First-principles data

Ge₃C in R3m, #160
functional: GGA-PBEsol
remark: without LO-TO splitting
highest optical phonon frequency at Γ: 619 cm-1

ordered HfZrGe₀.₅Si₀.₅ in C2, #5
functional: PET-MAD-S 1.6 (machine-learned potential)
polycrystalline transverse sound velocity: 2.915 km/s
Debye temperature from elastic constants: 357.8 K

GaFe₃Si₂ in P6/mmm, #191
functional: BEEF-vdW
average volume per atom: 13.6 A^3/atom

InRb₂CsBr₄ in P2/m, #10
functional: HSE
formation enthalpy: -1.63 eV/atom

cubic FeBaO₃
functional: PET-OMat-S (machine-learned potential)
lowest zone-center optical phonon frequency (negative if imaginary): 166.5 cm-1

WV2C2Si in P63/mmc, on the lattice of WTi2C2Si
functional: GGA-PBEsol
mean nearest-neighbour distance: 2.178 Å
V-site bond length averaged over the 3 nearest neighbours: 2.048 Å

KCsSe in R3̄m, #166
functional: AM05
formation enthalpy: -1.05 eV/atom

ordered Ta₁.₅Nb₀.₅Rh₂In in Amm2, #38, +1.6% biaxial strain in the (010) plane
functional: PET-OMAD-S (machine-learned potential)
average volume per atom: 16.9 A^3/atom

Ti₂NbHfC₄ in P2/m, #10
functional: optB88-vdW
remark: doubtful: it includes the strain energy of another functional's geometry
formation enthalpy: -0.97 eV/atom

rhombohedral BiBaO₃ in R3̄, #148, +1.5% biaxial strain in the (11-20) plane
functional: r²SCAN
remark: doubtful: the cells may differ in a second way, such as a distortion that only some of them made, so their differences needn't come from the stated change
ΔE vs. the undeformed cell: 1.557 meV/atom

SnAg₂H₆ in P3̄m1, #164
functional: HSE
remark: doubtful: it relaxed to a cell whose proportions differ from the given one's by over 8%; without LO-TO splitting
highest optical phonon frequency at Γ: 1742 cm-1

ordered Cs₀.₅Na₀.₅I in P4/nmm, #129
functional: HSE
theoretical density: 3.455 g/cm³
mean nearest-neighbour distance: 3.235 Å
lattice parameter along the a axis: 5.892 Å
cell parameter along the c axis: 11.34 Å
Na-site bond length averaged over the 5 nearest neighbours: 3.093 Å

InAu₂ in Fd3̄m, #227
functional: GGA-PBEsol
remark: without LO-TO splitting
highest optical phonon frequency at Γ: 214 cm-1

α-GaCuO₂
functional: HSE
calculated energy band gap: 2.43 eV
experiment: band gap = 2.55 eV (powder, optical absorption)

BeZn₃N₂O in P4/mmm, #123
functional: MS1
remark: doubtful: the cell isn't fully relaxed
D(E) averaged from about 0.2 eV below to about 0.2 eV above E_F: 0.060 states/eV per atom

In₃AuBa₂ in Cm, #8, -1.5% biaxial strain in the (001) plane
functional: HSE
average volume per atom: 30.7 A^3/atom

IrKCs₂Br₆ in Fm3̄m, #225
functional: MS-PBEl
formation enthalpy: -1.20 eV/atom

MgZnO2 in Cmmm
functional: r²SCAN
average volume per atom: 12.3 A^3/atom

ordered SnSe₀.₅Te₀.₅ in P4/nmm, #129
functional: r²SCAN
average volume per atom: 29.9 A^3/atom

CuZnAs in P63mc
functional: r²SCAN
remark: without LO-TO splitting
highest optical phonon frequency at Γ: 234 cm-1

HfSn₂SiO₆ in R3, #146
functional: rVV10
B_0: 46 GPa

SnMnS₄ in P2/m, #10, +1.5% shear strain between [010] and [001]
functional: r2SCAN+rVV10
total magnetic moment per atom: 0.50 μ_B/atom

Sc2O2S in P-3m1, -3% uniaxial strain along [0001]
functional: r²SCAN
ΔE vs. the undeformed cell: 7.965 meV/atom
uniaxial stress σ (positive in tension): -6.066 GPa

GaYSe₂ in R3̄m, #166
functional: GGA-PBEsol
formation enthalpy: -1.25 eV/atom

SnSi₈C in R3m, #160
functional: GGA-PBEsol
average volume per atom: 19.2 A^3/atom

Cu2CoIrS4 in Pm
functional: r²SCAN
remark: doubtful
conventional-cell β: 107.0 deg

ordered Al₀.₅Ga₀.₅Te₀.₂₅Se₀.₅S₀.₂₅ in Pm, #6
functional: HISS+SOC
remark: doubtful: it includes the strain energy of another functional's geometry
energy of mixing ΔE_mix (reference states: Ga₄TeSe₂S and Al₄TeSe₂S, both in space group Pm): -25.63 meV/atom

Sn₈AuAg in C222, #21, -1% biaxial strain in the (100) plane
functional: GGA-PBEsol
average volume per atom: 24.7 A^3/atom

InSc₂Y₃N₆ in P2/m, #10
functional: r2SCAN+D3(BJ)
remark: doubtful: it includes the strain energy of another functional's geometry
energy of mixing ΔE_mix (reference states: Sc₅InN₆ and Y₅InN₆, both in space group P2/m): 62.77 meV/atom

AlAsGeSe in P3m1, #156
functional: optB88-vdW
second-order elastic constant C13: 14.43 GPa
second-order elastic constant C33: 30.30 GPa
second-order elastic constant C44: 10.26 GPa
VRH Poisson's ratio: 0.245

Al₂NiCo in P4/mmm, #123
functional: r²SCAN
formation enthalpy: -0.60 eV/atom

ordered Cs₀.₂₅Rb₀.₂₅Li₀.₅I in Imm2, #44, +2% biaxial strain in the (100) plane
functional: DSH
calculated energy band gap: 6.41 eV